First-principles data

* NbCu (P4/mmm): RPA@r²SCAN formation energy per atom 0.11 eV/atom
* Hf3NbC2Si2 (P3m1, trigonal): r²SCAN+rVV10 V/N 14.9 A^3/atom
* Sc2RuIn (P4/mmm, tetragonal), at 1 gigapascals: r2SCAN unit-cell edge length a 3.272 Å, c 7.163 Å, mass density 6.622 g/cc, mean nearest-neighbour (NN) spacing 2.850 Å, ⟨d⟩ from the Ru site to its 8 NNs 2.766 Å; vs experimental value: Sc2RuIn (P4/mmm) at ambient pressure: a = 3.303, c = 7.052 Å (293 K, diffraction)
* Ti4Ga3Hg (I4/mmm, tetragonal), constrained to the Ti4Cu3Hg lattice: HSE06 density of electronic states g(E) within roughly 0.2 eV on either side of the Fermi level 0.454 states/eV per atom